DFT results

We ran TM on rock salt TiC in Fm-3m (-1% axial strain in the [110] direction) and found that its volume is 10.0 Å³/atom. In experiments on unstrained TiC (Fm-3m), the volume is 10.13 Å³/atom (diffraction). When ZrNa2SeO6 in R-3 (biaxially strained by +1% in the (0001) plane) is calculated with MS1, the volume is 11.3 Å³/atom. We ran PET-OMat-S (machine-learned potential) on Cd4Hg2SeTe5 in Cm and found that its volume is 35.4 Å³/atom. When AlAgPtCu in F-43m is calculated with DFT (LDA), the volume is 14.0 Å³/atom. We ran MACE-MPA-0 (machine-learned potential) on InCu2 in I4/mmm and found that its volume is 15.3 Å³/atom. When In6N2P3Sb in Pm is calculated with DFT-PBEsol, the volume is 22.8 Å³/atom. We ran r2SCAN+rVV10 on Ru2Sn3Pb in Fmm2 and found that its volume is 19.9 Å³/atom. When PbPtNb in P-62m is calculated with DFT (r2SCAN), the volume is 19.1 Å³/atom. We ran DFT (LDA) on FeScC2 in Amm2 (biaxially strained by -0.8% in the (001) plane) and found that its volume is 9.8 Å³/atom. We ran r2SCAN+D3(BJ)-ATM on C3H5N9 in P-1 (pressure: 3 GPa) and found that its volume is 8.4 Å³/atom. Measurements on C3H5N9 (P-1) at ambient pressure find a volume of 9.92 Å³/atom (150 K, diffraction). We ran MACE-MPA-0 (machine-learned potential) on InScMgSiO6 in R3 and found that its volume is 10.6 Å³/atom. We ran PET-OMat-S (machine-learned potential) on Pd3Au in Cmmm and found that its volume is 15.9 Å³/atom. We ran PET-OMAD-S (machine-learned potential) on Al3Ag2 in P-3m1 and found that its volume is 17.6 Å³/atom. When Co4YBaP4 in P4/mmm (pressure: 3 GPa) is calculated with MACE-MPA-0 (machine-learned potential), the volume is 15.5 Å³/atom. We ran DFT-PBEsol on AlNiCoTi in P4/nmm and found that its volume is 12.3 Å³/atom. We ran PET-OMAD-S (machine-learned potential) on cubic CsPbCl3 in Pm-3m (+3% uniaxial strain along [110]) and found that its volume is 35.7 Å³/atom. In experiments on unstrained CsPbCl3 (Pm-3m), the volume is 35.22 Å³/atom (diffraction). When Al2PtCo3Cu2 in Pmmm is calculated with DFT (r2SCAN), the volume is 12.3 Å³/atom. When PdPtGeSi in P4mm is calculated with hybrid DFT (HSE06), the volume is 15.0 Å³/atom. When HfCu2CaS4 in I222 (pressure: 3 GPa) is calculated with DFT (r2SCAN), the volume is 19.4 Å³/atom. We ran PET-MAD-S 1.6 (machine-learned potential) on AuAgCl6 in P312 (+1.5% biaxial strain in the (0001) plane) and found that its volume is 24.2 Å³/atom. When Mg3Y2Lu2Co2 in C2/m (C2/m order with 42% unlike pairs) is calculated with PET-OMat-S (machine-learned potential), the volume is 23.3 Å³/atom. When Ga2In2GeO8 in C2/m (biaxially strained by -1% in the (001) plane) is calculated with MACE-MPA-0 (machine-learned potential), the volume is 12.8 Å³/atom. We ran DFT (r2SCAN) on ZnTe in P6_422 (biaxially strained by -3% in the (10-10) plane) and found that its volume is 24.9 Å³/atom. As measured, unstrained ZnTe (F-43m) has a volume of 28.08 Å³/atom (diffraction). We ran DFT (LDA) on NbCo4Al in F-43m and found that its volume is 11.5 Å³/atom. We ran AM05 on TlBiF6 in R-3 and found that its volume is 18.3 Å³/atom. When SnS2O8 in C2/m (at 2 GPa) is calculated with rev-vdW-DF2, the volume is 12.3 Å³/atom. When TiAlMo5 in Fmm2 (at 6 GPa) is calculated with HSE12, the volume is 15.0 Å³/atom. We ran PET-OMAD-S (machine-learned potential) on WTa2Ge2 in P4/mbm and found that its volume is 15.8 Å³/atom. We ran PET-OMat-S+D3(BJ) (machine-learned potential) on Ga2SeS in Cm (-3% axial strain in the [100] direction) (remark: doubtful: it relaxed to a cell whose proportions differ from the given one's by over 8%) and found that its volume is 23.3 Å³/atom. When Sn2CsBr5 in I4/mcm is calculated with CHGNet 0.3.0 (machine-learned potential), the volume is 38.5 Å³/atom. As measured, Sn2CsBr5 (I4/mcm) has a volume of 34.36 Å³/atom (diffraction). We ran optPBE-vdW on Ni9Co2Fe in P4/mmm (pressure: 2 GPa) and found that its volume is 10.9 Å³/atom. We ran DFT (r2SCAN) on CuZr6P2 in P-62m and found that its volume is 18.9 Å³/atom.